{"compound": "MoRu4Co", "space_group": "R3", "system": "+0.8% biaxial strain in the (0001) plane", "method": "HSE06", "calculated energy gap [eV]": 0.0}
{"compound": "A15 V3Sb", "space_group": "Pm-3n", "method": "MACE-MPA-0 (machine-learned potential)", "cell volume per atom [A^3/atom]": 15, "experiment": "volume = 14.71 Å³/atom (diffraction)"}